Computed values

PET-OMat-S (machine-learned potential) predicts that TiTaC2 [P-6m2] has a V/N of 13 Å^3/atom.
PBE gives Cs2ICl [P4/mmm] a V/N of 42 Å^3/atom.
PBEsol gives Al4RhNi3 [Im-3m] a V/N of 12 Å^3/atom.
PET-OMAD-S (machine-learned potential) predicts that CaCN2 [R-3m] (-0.8% biaxial strain in the (0001) plane) has a V/N of 14 Å^3/atom. As measured, unstrained CaCN2 (R-3m) has a volume of 14.54 Å³/atom (diffraction).
PET-OMAD-S (machine-learned potential) predicts that Rh3Li2NaO6 [C2/m] has a V/N of 10 Å^3/atom.
PBEsol gives BN [F-43m] (pressurized to 8 GPa) a V/N of 6 Å^3/atom. Experimentally, BN (F-43m) at ambient pressure has a volume of 5.91 Å³/atom (diffraction).
PET-MAD-S 1.6 (machine-learned potential) predicts that TiS [P-6m2] has a V/N of 15 Å^3/atom. In the lab, TiS (R-3m) shows a volume of 14.86 Å³/atom (diffraction).
MACE-MPA-0 (machine-learned potential) gives ZrSiC2 [P3m1] (ε_biax = -3% in the (0001) plane) a V/N of 13 Å^3/atom.